Simulation summary

When Zn3InPAs2 (space group #187) is calculated with PET-OMAD-S (machine-learned potential) (remark: without LO-TO splitting), the highest optical phonon frequency at Γ is 360 cm⁻¹.
When KPbIClBr (space group #47) is calculated with DFT-LDA, the bulk modulus K is 29 GPa.
We ran GGA-PBEsol on orthorhombic-I HfO2 (space group #61) and found that its volume is 11.3 Å³ per atom. Experiment gives it a volume of 11.04 Å³/atom (diffraction).
When GaAlCO (space group P3m1) (at 15 GPa) is calculated with PET-OMat-S (machine-learned potential), the volume is 11.2 Å³ per atom.
We ran PET-MAD-S 1.6+D3(BJ) (machine-learned potential) on InGa2As3 (space group #156) (+0.8% biaxial strain in the (10-10) plane) (remark: without LO-TO splitting) and found that its highest optical phonon frequency at Γ is 253 cm⁻¹.
We ran MACE-MPA-0 (machine-learned potential) on NaLaSn2O6 (space group I-42m) (remark: without LO-TO splitting) and found that its highest optical phonon frequency at Γ is 717 cm⁻¹.
We ran PET-OMAD-S (machine-learned potential) on Cd4SSe2Te (space group #156) (+2% biaxial strain in the (0001) plane) and found that its volume is 29.4 Å³ per atom.
When BaAl2HfO6 (space group #44) is calculated with GGA-PBE, the effective mass of electrons is 1.58 m_0.
When MgZnSiGeO6 (space group #146) (-0.5% uniaxial strain along [0001]) is calculated with GGA-PBE, the lattice parameter a is 4.915 Å, the c lattice constant is 13.83 Å, the ρ is 4.931 g/cm3, the mean nearest-neighbour distance is 1.864 Å, the shortest bond length from Ge to its first coordination sphere is 1.879 Å and the first-shell Ge bond distance (max.) is 1.973 Å.
We ran r²SCAN on a two-dimensional structure of ordered MoS1.5Se0.5 and found that its directionally averaged hole effective mass (harmonic mean) is 2.820 m_0.
We ran r²SCAN on LiOsPb2O6 (space group #225) and found that its volume is 12.3 Å³ per atom.
When PbSb2O6 (space group #146) is calculated with PBE+D3(BJ), the heat of formation is -1.24 eV per atom.